DFT results

| Compound | Space group | Case | expt. | Functional | Average volume per atom [Å³ per atom] |
|---|---|---|---|---|---|
| Al7Ga8InCu15KTe32 | P1 | - | - | HSEsol | 27.3 |
| ZrHf4N4 | I4/m | - | - | DFT-r2SCAN | 13.0 |
| rock salt scandium monoxide | - | - | - | DFT-r2SCAN | 11.0 |
| GaFe3Mn | P21/m | - | - | DFT-r2SCAN | 12.6 |
| BeLu2O4 | Pnma | - | - | DFT-r2SCAN | 12.0 |
| Heusler InCu2Sc | Fm-3m | - | volume 16.09 Å³/atom (diffraction) | DFT-r2SCAN | 16.1 |
| W4CdLu7O24 | P1 | - | - | r2SCAN+U | 12.0 |
| NbNaRb2O4 | Pmmn | - | - | DFT-HSE06 | 20.4 |
| Y2O | P-3m1 | no spin | - | DFT-r2SCAN | 24.2 |
| Nb4Ta4Mn4MgO24 | P1 | - | - | DFT-HSE06 | 11.9 |
| FeTiGe2 | Pbam | - | - | DFT-r2SCAN | 14.4 |
| TiMnO4 | Cmmm | - | - | r2SCANh | 9.7 |